LaBi₃Fe₄O₁₂ (lanthanum bismuth iron oxide) [#161] by r2SCAN linear response -> linear-response magnon bandwidth W 106 meV, θCW (linear response) -886 K, spin-wave velocity (linear response) 36.9 km s⁻¹
CsCl-type PbSe by r2SCAN+rVV10 -> computed bandgap energy 0.0 eV; vs experimental value: PbSe (Fm-3m): band gap 0.28 eV (300 K, direct)
La₄BiO₄I [#65] by GGA-PBE -> theoretical density 6.79 g/cm^3, formation energy with respect to competing phases -39 meV atom⁻¹, E_coh 6.14 eV atom⁻¹
LuGaO₃ (lutetium gallium oxide) [#62] by HSE06 hybrid DFT -> computed bandgap energy 4.6 eV
LiCrSe (lithium chromium selenide) [#129] by r2SCAN meta-GGA -> E_form -0.7 eV atom⁻¹
SrCu₂ZnO₄ (strontium copper zinc oxide) [#123] by r2SCAN meta-GGA -> atomic volume 13 A^3/atom
RaSrSnO₄ (radium strontium tin oxide) [#12] by TASK -> TASK-calculated energy separation between the lowest direct gap and the fundamental gap 0.00 eV
ZnNiAl₄O₈ (zinc nickel aluminum oxide) [#216] by r2SCAN+U -> net spin moment 0.0 μ_B/atom
TaI₃Br₂ [#190] by optB86b-vdW -> theoretical density 4.76 g/cm^3
Li₂ZnSiSe₄ [#14] by HSEsol -> computed smallest valence-to-conduction band separation at the same k-point 3.38 eV, theoretical density 3.83 g/cm^3, formation energy with respect to competing phases 32 meV atom⁻¹
rock-salt BaO [Fm-3m] by r2SCAN+rVV10 -> theoretical density 6.06 g/cm^3, formation energy with respect to competing phases -513 meV atom⁻¹, E_coh 5.37 eV atom⁻¹; vs experimental value: density 5.992 g/cm³, cohesive energy 5.04 eV per atom (with the zero-point motion left in, extrapolated to 0 K, from enthalpies of formation and atomisation)
Mg₂Ge₃O₆(OH)₄ [#1] by r2SCAN meta-GGA -> bulk elastic modulus 148 GPa
NbVC₂ (niobium vanadium carbide) [#166], nonmagnetic calculation by r2SCAN meta-GGA -> atomic volume 10 A^3/atom
Co-Pd-Sn compound Co₂Pd₅Sn [#123] by GGA-PBE -> theoretical density 10.66 g/cm^3, formation energy with respect to competing phases 68 meV atom⁻¹, E_coh 4.16 eV atom⁻¹, density of states at the Fermi energy 0.73 per eV per atom
ScH₂(BH₄) [#50] by r2SCAN+D4 -> E_form -0.4 eV atom⁻¹
CrMnAs (chromium manganese arsenide) [#216] by r2SCAN meta-GGA -> theoretical density 5.69 g/cm^3, E_coh 3.47 eV atom⁻¹, density of states at the Fermi energy 0.101 per eV per atom